| Compound | Symmetry | System | Functional | Result | observed |
|---|---|---|---|---|---|
| Co4InTl | P-6m2 | at 6 GPa | DFT (LDA) | average volume per atom 12.9 Å3/atom | - |
| α-quartz SiO2 | P3221 | at 1.5 GPa | DFT-r2SCAN | electron effective mass 0.49 m0 | SiO2 (amorphous): electron mass = 0.5 m_e (film, tunnelling effective mass, thermally grown thin oxide, Fowler-Nordheim tunnelling) |
| O3-type NaCoO2 | - | uniaxial [1-100] strain of +3%, laterally clamped | DFT-HSE06 | theoretical lowest direct band-gap energy E_dir 4.189 eV | - |
| CoNiSi2 | Pmn21 | - | DFT-PBE | average volume per atom 12.0 Å3/atom | - |
| strontium magnesium copper arsenide SrMgCuAs2 | P3m1, no. 156 | - | DFT-PBE | average volume per atom 23.3 Å3/atom | - |
| Cs2PbSnBr6 | P4/mmm | P4/mmm order with 33% unlike pairs | DFT-r2SCAN | average volume per atom 40.8 Å3/atom | - |
| nickel antimonide NiSb | Cmcm, no. 63 | - | DFT-PBEsol | average volume per atom 16.9 Å3/atom | NiSb (P63/mmc): volume = 17.28 Å³/atom (diffraction) |
| WTiO4 | I-4m2 | at 20 GPa | DFT-PBEsol | electronic density of states near the Fermi level (within about 0.2 eV) 0.239 states/eV per atom | - |
| ZnSiO3 | C2/m, no. 12 | - | WC | theoretical lowest direct band-gap energy E_dir 2.976 eV | - |
| tin platinum sulfide SnPtS4 | P2/m, no. 10 | (100) in-plane biaxial strain of -2% | GW (G0W0@PBE) | theoretical bandgap 1.80 eV | - |
| Cu-In compound Cu3In | Pm-3m, no. 221 | - | DFT-PBE | average volume per atom 14.4 Å3/atom | - |
| vanadium tin sulfide VSnS4 | P3m1, no. 156 | in the ferromagnetic phase | DFT (LDA) | formation energy per atom -0.67 eV per atom | - |
| BaCuInH6 | F-43m | - | PET-OMat-S (machine-learned potential) | average volume per atom 13.2 Å3/atom | - |
| Hf-Mo-Mn-Al compound Hf2MoMnAl2 | Amm2, no. 38 | (010) plane strained biaxially by +2%, remaining dimensions unchanged | DFT-PBE | average nearest-neighbor distance 2.734 Å; shortest Mo–X distance (X in the first shell) 2.536 Å; maximum distance from Mo to its first-shell neighbors 3.095 Å | - |
| Ti-Cu-Al compound Ti3Cu2Al | Pmmn, no. 59 | - | PW91 | electronic density of states near the Fermi level (within about 0.4 eV) 0.627 states/eV per atom | - |
| TaHf7Si8 | Pmmm | - | DFT-r2SCAN | mass density 9.949 g cm⁻³; average nearest-neighbor distance 2.677 Å; cell length a 3.823 Å; lattice parameter b 7.525 Å; unit-cell parameter c 9.601 Å; average distance from the Ta site to its 12 nearest neighbors 2.897 Å | - |